DFT results

## BiRuO4 (P21/c)
r2SCAN results
ρ: 8.21 g cm⁻³
energy above the lowest-energy combination of other phases: -19 meV per atom
cohesive energy per atom: 4.52 eV atom⁻¹

## sodium monophosphide (P2_12_12_1, No. 19)
AMSET without the carriers' screening of phonons (r2SCAN's bands fitted to HSE06's, with spin-orbit coupling) results
hole mobility at 600 K (AMSET): 5 cm2/V·s
maximum p-type power factor at 600 K from AMSET: 3.1 μW/(cm K²)
AMSET thermopower at 600 K for 10¹⁹ cm⁻³ hole doping: 406 μV/K
maximum p-type thermoelectric figure of merit at 600 K (assumed κL): 0.17
hole mobility μh at 600 K along the second-highest-mobility axis (AMSET): 5 cm2/V·s
intrinsic hole–polar-phonon scattering rate at 600 K: 366.0 per ps

## hexagonal YPdAl (P-62m, No. 189)
r2SCAN results
ΔEf: -0.90 eV atom⁻¹

## In2GeSe (I-42d, No. 122)
G0W0@r2SCAN results
calculated smallest vertical QP gap minus fundamental QP gap (G₀W₀ without e–h interaction): 0.00 eV

## Sc2S3 (Fddd)
r2SCAN+rVV10 results
ρ: 2.94 g cm⁻³
cohesive energy per atom: 5.75 eV atom⁻¹
lab value: density = 2.91 g/cm³, cohesive energy = 5.71 eV per atom (heats of formation)

## TbFe2Ge2 (I4/mmm, No. 139)
r2SCAN results
remark: 4f moments left out
maximum atomic magnetic moment μ_max: 2.77 μ_B
magnetisation μ0M: 0.74 T
magnitude of the spin polarization at the Fermi level: 5 %
magnetic energy difference ΔE = E_other − EFM (lowest-energy other order): 32 meV per magnetic atom
lab value: saturation moment per atom = 1.7 μB (in a saturating field, along c, 2 K, SQUID magnetisation at 70 kOe)

## ScAl2 (I4_1/amd, No. 141)
r2SCAN results
modulus of rigidity (G): 56 GPa
elastic modulus: 137 GPa

## Bi3ScS6 (R-3)
r2SCAN+rVV10 results
total magnetic moment per atom: 0.00 μB/atom

## GeBrF3 (010) surface (Cmc2_1, No. 36)
r2SCAN+rVV10 results
γ_surf: 0.11 J m-2

## CaGa4O7 (C2/c, No. 15)
strained cells' stresses (r2SCAN) results
longitudinal elastic constant supplied to AMSET: 163 GPa

## ilmenite-type calcium stannate
PBEsol, with HSE06's band energies results
weighted hole mobility μ(m*_DOS/me)^(3/2): 130 cm2/V·s
μh ⊥ c (tetragonal, trigonal or hexagonal): 3 cm2/V·s

## Bi4MgO9 (P2/c)
r2SCAN results
DOS effective mass of electrons mde: 0.97 m0
DOS effective mass md* for holes: 2.77 m0
minimum energy separation to the next conduction band for states near the CBM: 0.74 eV
lightest principal electron mass: 0.76 m0
effective electron mass mn* in the direction of largest mass: 1.31 m0
splitting between the spin-up and spin-down conduction band minima: 0.00 eV